Q: What does LDA give for the (100) face of CoCuLuP₂ (I4̄m2) (7.5 Å slab)?
A: The electron work function is 4.20 eV.

Task: estimate the r2SCAN+SOC result for the (110) face of Ag₃Zr₂ (I4/mmm) (9.5 Å slab).
Answer: electron work function 4.01 eV

Task: estimate the vdW-DF result for the (10-10) surface of Nb3V3Pt2 (R32) (6.1 Å film).
Answer: electron work function 3.60 eV

Q: What does PBEsol give for the (100) surface of Ba6Mg2In (Fmmm) (12.1 Å film)?
A: The electron work function is 2.58 eV.

Task: estimate the LDA result for the (010) face of AgBiNi₃Sn₂ (Cm) (6.3 Å slab).
Answer: electron work function 4.63 eV

Task: estimate the r²SCAN result for the (100) face of CaCoNiSi₂ (I4̄m2) (3.9 Å slab).
Answer: electron work function 3.94 eV

Q: What does PBEsol give for the (101̄0) face of ordered InP₀.₅Sb₀.₅ (P3̄m1) (6.9 Å slab)?
A: The electron work function is 4.10 eV.

Task: estimate the LDA result for the (101̄0) face of La₂Sc (R32) (3.6 Å slab).
Answer: electron work function 2.90 eV

Q: What does HSEsol give for the (101̄0) face of Ge₂Mn₆P (P6̄2m) (21.9 Å slab)?
A: The electron work function is 4.32 eV.

Q: What does PBEsol give for the (110) face of Pt (I4/mmm) (7.1 Å slab)?
A: The electron work function is 5.78 eV.
Measurements on Pt (Fm-3m) find a work function of 5.4 eV ((110) face).

Q: What does HSE06 give for the (100) face of NbSnY (P4/nmm) (4.2 Å slab)?
A: The electron work function is 3.32 eV.

Q: What does WC give for the (100) face of Cu₃Pt (I4/mmm) (5.6 Å slab)?
A: The electron work function is 4.85 eV.

Q: What does HSE06 give for the (100) face of AgBiIn (Immm) (8.3 Å slab)?
A: The electron work function is 4.11 eV.

Task: estimate the LDA+SOC result for the (010) face of GeTi₅ (Cmmm) (6.4 Å slab).
Answer: electron work function 4.67 eV

Q: What does r2SCAN+rVV10 give for the (110) surface of CaY2Ru (P4/mmm) (9.6 Å film)?
A: The electron work function is 3.20 eV.

Q: What does r2SCAN+SOC give for the (101̄0) face of Ge₂Pd₆Sb (P6̄2m) (12.3 Å slab)?
A: The electron work function is 4.58 eV.